Computed values

Pt3PdTe8 in C2/m, no. 12, Va_Te^{0} (site 2 of 3), 36-atom cell, from the pure elements | optB88-vdW (remark: doubtful: it includes the strain energy of another functional's geometry) | E_form: 1.93 eV
Mg2Au9Ag in P4/mmm, neutral Ag vacancy, 48-atom cell, from the pure elements | r2SCAN+SOC (remark: doubtful: it includes the strain energy of another functional's geometry) | E_form: 0.58 eV
Pt2S2SeTe in P2/m, no. 10, Va_Te^{0}, 24-atom cell, from the pure elements | HSE (remark: doubtful: it includes the strain energy of another functional's geometry) | E_form: 1.14 eV
chalcopyrite AgInS2 in I-42d, no. 122, substitutional vanadium impurity at the Ag site, 25% V | DSH (remark: doubtful: the moment doesn't fit the electron count, so bands are partly filled on this k-mesh) | calculated maximum bandgap in the neighbourhood of the Fermi energy: 0.643 eV | calculated E_gap (HOMO-LUMO): 0.000 eV | total spin moment per cell: 3 Bohr magnetons | largest local magnetic moment (spin contribution): 2.635 Bohr magnetons; vs experimental value: undoped AgInS2 (I-42d): band gap = 1.87 eV (300 K)